With HSE06, we obtain for monoclinic Ag₂Ga₄As₂SeS₃ [C2, No. 5] a computed energy gap of 1.08 eV. Calculations on the rhombohedral Sr₃Ni₃Ga₄(112̄0) surface [R3m, No. 160] (20.5 Å film) with r2SCAN+rVV10 yield a computed energy gap of 0.00 eV. Calculations on tetragonal RhPt₄Al₅ [P4/m, No. 83] with r2SCAN yield a computed energy gap of 0.00 eV. Calculations on orthorhombic CaLa₂Pd [Pnma, No. 62] with HSE06 yield a computed energy gap of 0.00 eV. With PBEsol, we obtain for orthorhombic Hf₆CuZn₅ [Immm, No. 71] a computed energy gap of 0.00 eV. Calculations on the (100) surface of monoclinic cobalt ditelluride (CoTe₂) [C2/m, No. 12] (9.6 Å film) with r2SCAN yield a computed energy gap of 0.00 eV. Experiment gives bulk CoTe2 (Pnnm) a band gap of 0 eV (a metal, no gap). Calculations on the (10-11) surface of BaMg2Ag2Ga2 [R-3m] (7.8 Å film) with HSE06 yield a computed energy gap of 0.00 eV. Calculations on the rhombohedral InAsF₆(112̄0) surface [R3̄, No. 148] (15.2 Å film) with HISS+SOC yield a computed energy gap of 5.27 eV. Calculations on the orthorhombic PtSbSe(010) surface [Pmn2₁, No. 31] (10.3 Å film) with r2SCAN+D3(BJ) yield a computed energy gap of 0.00 eV. With HSE06, we obtain for the tetragonal HfTiCu(100) surface [P4/nmm, No. 129] (7.6 Å film) a computed energy gap of 0.00 eV. Calculations on rhombohedral MgCd₃Te₃Se [R3m, No. 160] with HSE06 yield a computed energy gap of 1.82 eV. Calculations on tetragonal Mg₃Au₂In [P4/mmm, No. 123] with PBEsol yield a computed energy gap of 0.00 eV. Calculations on monoclinic antimony oxysulfide (Sb₂OS₂) [C2/m, No. 12] with PBEsol yield a computed energy gap of 1.01 eV. With r2SCAN, we obtain for the L12 Pt₃In(311) surface [Pm3̄m, No. 221] (3.6 Å film) a computed energy gap of 0.00 eV. Measurements on bulk Pt3In (Cu3Au type, Pm-3m) find a band gap of 0 eV (a metal, no gap). With HISS, we obtain for KGaPo2 [I4/mcm] a computed energy gap of 1.13 eV. Calculations on a (110) film of Y2CuGa (about 7 Å thick, with In for the outermost Ga) with rev-vdW-DF2 yield a computed energy gap of 0.00 eV. Calculations on the tetragonal MnAu₄Ag(101) surface [P4/mmm, No. 123] (9.4 Å film) with SCAN+rVV10 (remark: not the ground state) yield a computed energy gap of 0.00 eV. With r2SCAN+D3(BJ), we obtain for the (100) surface of monoclinic potassium cyanamide (K₂CN₂) [C2/m, No. 12] (10.9 Å film) a computed energy gap of 2.56 eV. Calculations on hexagonal tantalum ditelluride (TaTe₂) [P6̄m2, No. 187] with LDA yield a computed energy gap of 0.00 eV. Experiment gives TaTe2 (C2/m) a band gap of 0 eV (metallic, no gap). Calculations on the (112̄0) surface of hexagonal magnesium oxide (MgO) [P6₃mc, No. 186] (4.9 Å film) with TM yield a computed energy gap of 2.65 eV. Measurements on bulk MgO (NaCl type, Fm-3m) find a band gap of 8.0 eV. With HSE06, we obtain for tetragonal FeCo₄Ga₅ [P4/mmm, No. 123] a computed energy gap of 0.00 eV. With HSE06, we obtain for monoclinic zinc metavanadate (ZnV₂O₆) [C2, No. 5] a computed energy gap of 4.08 eV. In the lab, ZnV2O6 (C2) shows an optical gap of 2.09 eV (from a Tauc plot for an indirect gap, at an unstated temperature, by diffuse reflectance, on a powder). Calculations on the tetragonal SrMgPdGe₂(100) surface [I4̄m2, No. 119] (8.6 Å film) with HSE06 yield a computed energy gap of 0.00 eV. With HSE06, we obtain for monoclinic ScSe₂ [C2/m, No. 12] a computed energy gap of 0.91 eV. With HSE06, we obtain for the (010) surface of SrCaPdGa [Amm2] (10.9 Å film) a computed energy gap of 0.00 eV. Calculations on hexagonal Mg₄IrPdIn₂ [P6̄m2, No. 187] with HSE12 yield a computed energy gap of 0.00 eV. With HSE06, we obtain for tetragonal Zr₃Fe₂Ir [P4/mmm, No. 123] a computed energy gap of 0.00 eV. Calculations on monoclinic Au₆In₂BiSb₃ [Pm, No. 6] with r2SCAN yield a computed energy gap of 0.00 eV. With HSE06, we obtain for YHf2N3 [P-3m1] a computed energy gap of 0.00 eV. With mBJ, we obtain for tetragonal MgHgSi₂P₄ [I4̄, No. 82] a computed energy gap of 2.12 eV. With LDA, we obtain for rhombohedral Ti₂Cr₂CN₃ [R3̄m, No. 166] a computed energy gap of 0.00 eV. With r2SCAN, we obtain for the (101̄0) surface of hexagonal magnesium sulfide (MgS) [P6₃mc, No. 186] (6.9 Å film) a computed energy gap of 3.37 eV.